Simulation summary

Q: What does MACE-MPA-0 (machine-learned potential) give for Ta4CN3 (Cmmm)?
A: The cell volume per atom is 11.1 Å³/atom.

In experiments on YAl2Ge2 (P-3m1), the volume is 20.52 Å³/atom (diffraction).
Task: estimate the DFT-PBE result for YAl2Ge2 (P-3m1).
Answer: cell volume per atom 21.1 Å³/atom

Q: What does vdW-DF-C09 give for SnTiSr2O6 (Fm-3m)?
A: The cell volume per atom is 12.8 Å³/atom.

Q: What does PET-OMat-S (machine-learned potential) give for Sn4InPdY2 (P4/mmm) (-3% strain applied along the [110] axis)?
A: The cell volume per atom is 23.9 Å³/atom.

Task: estimate the DFT (LDA) result for TiSiO4 (Cmmm) (-1% strain applied along the [001] axis).
Answer: cell volume per atom 8.8 Å³/atom

Q: What does DFT-r2SCAN give for TaZrCa2O6 (P4/mmm)?
A: The cell volume per atom is 13.3 Å³/atom.

Task: estimate the SevenNet-0 (machine-learned potential) result for HgCd3Te4 (R3m).
Answer: cell volume per atom 36.6 Å³/atom

Task: estimate the MACE-MPA-0 (machine-learned potential) result for Al2Ta3Sc3N2 (Amm2) (+3% strain applied along the [100] axis).
Answer: cell volume per atom 16.0 Å³/atom

When unstrained Ag3AsS3 (C2/c) is measured, the volume is 21.53 Å³/atom (diffraction).
Q: What does DFT (LDA) give for xanthoconite Ag3AsS3 (-1% strain applied along the [001] axis)?
A: The cell volume per atom is 19.6 Å³/atom.

Q: What does DFT-PBEsol give for NiKCsF6 (F-43m)?
A: The cell volume per atom is 17.4 Å³/atom.

In the lab, unstrained CdS (P63mc) shows a volume of 25.12 Å³/atom (diffraction).
Task: estimate the CHGNet 0.3.0 (machine-learned potential) result for wurtzite CdS (P63mc) ((11-20)-plane biaxial strain: -2.4%).
Answer: cell volume per atom 25.9 Å³/atom

Experiment gives MnS (Fm-3m) at ambient pressure a volume of 17.82 Å³/atom (diffraction).
Task: estimate the DFT (LDA) result for α-MnS (pressure: 6 GPa) (remark: not the ground state).
Answer: cell volume per atom 13.5 Å³/atom

Measurements on unstrained GeO2 (P42/mnm) find a volume of 9.20 Å³/atom (diffraction).
Q: What does PET-MAD-S 1.6 (machine-learned potential) give for GeO2 (I-4m2) ((100)-plane biaxial strain: -1%)?
A: The cell volume per atom is 16.8 Å³/atom.

Task: estimate the revPBE result for WZrC2 (P-6m2).
Answer: cell volume per atom 11.9 Å³/atom

Task: estimate the DFT-PBE result for HfSi5Ge6 (P3m1).
Answer: cell volume per atom 23.2 Å³/atom

Q: What does PET-OMat-S (machine-learned potential) give for NiTi4P (P4/mcc) ((100)-plane biaxial strain: +1.5%)?
A: The cell volume per atom is 14.9 Å³/atom.

Task: estimate the MACE-MPA-0 (machine-learned potential) result for Pb3SnCs4Br12 (Im-3m).
Answer: cell volume per atom 42.9 Å³/atom

Q: What does DFT-PBEsol give for TaHfO4 (R-3m) (-1.5% strain applied along the [0001] axis)?
A: The cell volume per atom is 10.4 Å³/atom.

Q: What does DFT-PBE give for CoMgO2 (Cm)?
A: The cell volume per atom is 11.9 Å³/atom.

Q: What does Stillinger-Weber (force field) give for CdHgSTe (P3m1) (+1.5% strain applied along the [11-20] axis)?
A: The cell volume per atom is 29.2 Å³/atom.

Task: estimate the DFT-PBEsol result for MgPt (Pm-3m).
Answer: cell volume per atom 15.4 Å³/atom

Q: What does PBE+D3(BJ) give for W3MoS2Te6 (Pm) (at 4 GPa)?
A: The cell volume per atom is 21.5 Å³/atom.

Task: estimate the DFT-PBE result for Ta2TiNbO8 (Imm2).
Answer: cell volume per atom 11.8 Å³/atom

Task: estimate the PBE+D3(BJ) result for Zr5SSe9 (P3m1).
Answer: cell volume per atom 24.1 Å³/atom

Task: estimate the DFT-PBEsol result for O3-TiNaO2 (R-3m).
Answer: cell volume per atom 10.4 Å³/atom

As measured, PtK2Cl4 (P4/mmm) has a volume of 29.23 Å³/atom (diffraction).
Task: estimate the DFT-PBEsol result for PtK2Cl4 (P4/mmm).
Answer: cell volume per atom 28.2 Å³/atom

Task: estimate the MACE-MPA-0 (machine-learned potential) result for GeSi2O6 (C2).
Answer: cell volume per atom 13.6 Å³/atom

Task: estimate the GFN1-xTB (tight binding) result for Ga4PAs3 (I-42m).
Answer: cell volume per atom 23.6 Å³/atom

When SiC (R3m) is measured, the volume is 10.36 Å³/atom (diffraction).
Task: estimate the r²SCAN+D3(BJ) result for B1 SiC.
Answer: cell volume per atom 8.1 Å³/atom

Q: What does DFT-PBE give for In2MgN2 (R-3m)?
A: The cell volume per atom is 15.0 Å³/atom.

Q: What does GFN1-xTB (tight binding) give for GeSi3 (Pm) ((001)-plane biaxial strain: -4.5%)?
A: The cell volume per atom is 21.2 Å³/atom.

Q: What does PET-OMat-S (machine-learned potential) give for Mo3W2HfN6 (P-3m1) (pressure: 2 GPa)?
A: The cell volume per atom is 10.3 Å³/atom.